{"formula": "Cs2Sn2S5", "sg": "#146", "xc": "r2SCAN+rVV10", "V/N [Å^3/atom]": 35.7}
{"formula": "H2Si2CO3", "sg": "#5", "xc": "HSE06", "V/N [Å^3/atom]": 11.7}
{"formula": "SbCH3Cl2", "sg": "#11", "xc": "r2SCAN+D4", "V/N [Å^3/atom]": 17.7}
{"formula": "K2Ag4Se3", "sg": "#12", "xc": "r²SCAN", "V/N [Å^3/atom]": 25.1, "observed": "volume = 24.69 Å³/atom (diffraction)"}
{"formula": "TiMoOBr7", "sg": "Fmm2", "xc": "PBE", "V/N [Å^3/atom]": 50.5}
{"formula": "pyrochlore TlTaO3", "xc": "HSE06", "V/N [Å^3/atom]": 15.2}
{"formula": "β-pyrochlore CsW2O6", "xc": "r²SCAN", "V/N [Å^3/atom]": 15.3}
{"formula": "AgSbTe2", "sg": "R-3m", "xc": "r2SCAN+rVV10", "V/N [Å^3/atom]": 27.9, "observed": "AgSbTe2 (P4/mmm): volume = 27.91 Å³/atom (293 K, diffraction)"}
{"formula": "La2Mn2GaGe3", "sg": "#119", "xc": "r²SCAN", "V/N [Å^3/atom]": 21.1}
{"formula": "SeOCl2", "sg": "P-1", "xc": "r2SCAN+D4", "V/N [Å^3/atom]": 25.4}
{"formula": "P4S10", "sg": "#146", "xc": "r2SCAN+D4", "V/N [Å^3/atom]": 30.2}
{"formula": "AcHfF7", "sg": "#146", "xc": "r²SCAN", "V/N [Å^3/atom]": 13.0}
{"formula": "EuRh3C", "sg": "#221", "xc": "r²SCAN", "V/N [Å^3/atom]": 14.7}
{"formula": "Li9Cr3N8", "sg": "#25", "xc": "r²SCAN", "V/N [Å^3/atom]": 9.8}
{"formula": "LiTiPtIn", "sg": "F-43m", "xc": "optB86b-vdW", "V/N [Å^3/atom]": 15.8}
{"formula": "NaNiBe12", "sg": "Fm-3c", "xc": "r2SCAN+rVV10", "V/N [Å^3/atom]": 9.9}
{"formula": "AgZn3BS5", "sg": "#1", "xc": "r2SCANh", "V/N [Å^3/atom]": 18.3}
{"formula": "Cs3Bi2Br9", "sg": "P-3m1", "xc": "r2SCAN+rVV10", "V/N [Å^3/atom]": 37.8, "observed": "volume = 38.79 Å³/atom (diffraction)"}
{"formula": "SbBS3", "sg": "P213", "xc": "r²SCAN", "V/N [Å^3/atom]": 29.9}
{"formula": "LiSc2SbO6", "sg": "Pmn21", "xc": "r²SCAN", "V/N [Å^3/atom]": 11.7}
{"formula": "BaLa2O4", "sg": "#9", "xc": "r2SCAN+rVV10", "V/N [Å^3/atom]": 17.3}
{"formula": "HgCd4O5", "sg": "#5", "xc": "r²SCAN", "V/N [Å^3/atom]": 13.7}
{"formula": "V3PdC", "sg": "Pm-3m", "xc": "r²SCAN", "V/N [Å^3/atom]": 12.5}
{"formula": "Sc2Pb", "sg": "#139", "xc": "r²SCAN", "V/N [Å^3/atom]": 24.7}
{"formula": "Sc(BF4)F2", "sg": "#82", "xc": "r²SCAN", "V/N [Å^3/atom]": 11.5}
{"formula": "SrMgBiSb", "sg": "#62", "xc": "r²SCAN", "V/N [Å^3/atom]": 31.5}
{"formula": "K2MnO2", "sg": "I4/mmm", "xc": "r2SCAN+U", "V/N [Å^3/atom]": 20.3}
{"formula": "NaNiF3", "sg": "Pnma", "xc": "r2SCAN+rVV10", "V/N [Å^3/atom]": 11.0, "observed": "volume = 11.42 Å³/atom (diffraction)"}
{"formula": "Sb2O3", "sg": "P-3m1", "xc": "PBE", "V/N [Å^3/atom]": 25.3, "observed": "Sb2O3 (Fd-3m): volume = 17.10 Å³/atom (diffraction)"}
{"formula": "CaY2ThO6", "sg": "P-3m1", "xc": "HSE06", "V/N [Å^3/atom]": 14.1}
{"formula": "HfTaGe", "sg": "#139", "xc": "PBE", "V/N [Å^3/atom]": 18.5}
{"formula": "Rb2GeTe5", "sg": "I4/mcm", "xc": "r2SCAN+rVV10", "V/N [Å^3/atom]": 35.6}